Calculated properties

According to DFT (PBE), cubic Si₄Ge₃C (P-43m, No. 215) (remark: doubtful: it includes the strain energy of another functional's geometry) has a mixing energy relative to SiGe and SiC in the F-43m structure of 281.2 meV per atom.
According to DFT (r2SCAN), a (10-11)-oriented surface of hexagonal lutetium sesquioxide (thickness t = 10.9 Å) (remark: doubtful: it includes the strain energy of another functional's geometry) has a surface formation energy of 2.25 J/m².
According to DFT (PBEsol), the (110) surface of Ta2O5 (Cmmm) (7.4 Å film) has a conduction band minimum below the vacuum level of 3.96 eV. In the lab, Ta2O5 (phase not stated) shows an electron affinity of 3.2 eV.
At the DFT (r2SCAN) level, the (10-10) surface of WN (P63mc) (7.5 Å film) (remark: doubtful: it includes the strain energy of another functional's geometry) shows a surface formation energy of 1.40 J/m².
According to DFT (PBEsol), a (11-20)-oriented surface of hexagonal disilver oxide (thickness t = 6.2 Å) has a near-Fermi-level density of states (DOS, window half-width ≈ 0.2 eV) of 0.789 states/eV per atom.
At the DFT (PBEsol) level, antimony at the tin position in trigonal SnSi₂Ge₃ (P3m1, No. 156) (1 out of 4) shows a unit-cell parameter a of 4.061 Å, a lattice constant c of 9.968 Å, a mean distance between the dopant and its 4 nearest neighbours of 2.633 Å and a change in cell volume per atom of 0.308 %.
According to DFT (PBEsol), Fe substituting for Co (site 1 of 2) in IrCo2NiSi4 (Pm) (1 in 8) has a near-Fermi-level density of states (DOS, window half-width ≈ 0.4 eV) of 0.416 states/eV per atom.
At the PET-OMAD-S (machine-learned potential) level, a germanium substitutional in hcp metallic silver (P6₃/mmc, No. 194) (1 out of 36) shows a substitution energy E_sub of 0.29 eV.
At the DFT (PBE) level, monoclinic AlGa₂InO₆ (Cm, No. 8) shows a unit-cell parameter a of 12.59 Å, a lattice parameter b of 3.130 Å and a lattice constant c of 5.985 Å.
At the DFT (LDA) level, the (010) surface of PdSe2 (Pa-3) (9.4 Å film) shows an electron work function of 4.96 eV. In experiments on PdSe2 (puckered pentagonal layered, Pbca), the work function is 4.88 eV (film, 20 layers, Kelvin probe force microscopy).
At the DFT (PBEsol) level, neutral nitrogen in an interstitial position in bcc wolfram (32-site supercell, all Δμ = 0 relative to the elemental phases) shows a ΔEf of 1.18 eV.
According to BLYP, a (001)-oriented surface of rutile vanadium(IV) oxide (thickness t = 7.1 Å) has an electron work function of 4.71 eV. In experiments on VO2 (P21/c), the work function is 4.81 eV.
At the HSE06@PBE level, an atomically thin sheet of trigonal ZrS₂ (zirconium disulphide) (P-3m1, No. 164) (5L) shows a calculated minimum direct band gap of 2.669 eV.
According to SevenNet-l3i5 (machine-learned potential), orthorhombic In₈AsPSb₆ (Imm2, No. 44) has a bulk modulus K of 41 GPa.
According to DFT (r2SCAN), a (110)-oriented surface of tetragonal Hf₃CN₂ (I4/mmm, No. 139) (thickness t = 4.6 Å) has a surface formation energy of 1.85 J/m².
According to RPBE, a (110)-oriented surface of cubic aluminium antimonide (thickness t = 8.8 Å) has a surface formation energy of 0.46 J/m².
At the vdW-DF-C09 level, a (100)-oriented surface of tetragonal Ni₂SrGe₂ (I4/mmm, No. 139) (thickness t = 6.2 Å) shows a near-Fermi-level density of states (DOS, window half-width ≈ 0.2 eV) of 0.545 states/eV per atom.
At the DFT (LDA) level, neutral antisite sulfur on the molybdenum sublattice (site 1 of 2) in trigonal MoSnS₂Se₂ (P3m1, No. 156) (36-site supercell, all Δμ = 0 relative to the elemental phases) (remark: doubtful: it includes the strain energy of another functional's geometry) shows a ΔEf of 3.96 eV.
According to DFT (r2SCAN), a neutral zinc vacancy defect (site 3 of 4) in trigonal Zn₄CdMgO₆ (P3m1, No. 156) (calculated in a cell of 36 atoms) has an average outward relaxation of the first-neighbor shell around the defect of 0.325 Å and a largest displacement of a host atom of 0.353 Å.
According to rigid-ion Morse (force field), a (11-20)-oriented surface of rhombohedral ZnMgO₂ (R-3m, No. 166) (thickness t = 4.6 Å) has a surface formation energy of 2.01 J/m².
According to MEAM (force field), Fe3CoNi2 (Pmmm) (remark: doubtful: it relaxed to a cell whose proportions differ from the given one's by over 8%) has a frequency of the lowest Γ-point optical mode (negative values denote imaginary frequencies) of -35.85 cm⁻¹.
At the MACE-MPA-0 (machine-learned potential) level, monoclinic Bi₄ZnMgO₁₂ (Pm, No. 6) shows an E_f of -1.16 eV per atom.
At the DFT (PBEsol) level, tetragonal Co₂ThAs₂ (P4/nmm, No. 129) shows a near-Fermi-level density of states (DOS, window half-width ≈ 0.2 eV) of 0.415 states/eV per atom, a spin polarization near EF of 6.01 % and a largest local spin magnetic moment μ_spin of 0.728 μ_B.
At the DFT (PBEsol) level, orthorhombic ReMoS₂Te₂ (Imm2, No. 44) shows a near-Fermi-level density of states (DOS, window half-width ≈ 0.4 eV) of 0.427 states/eV per atom.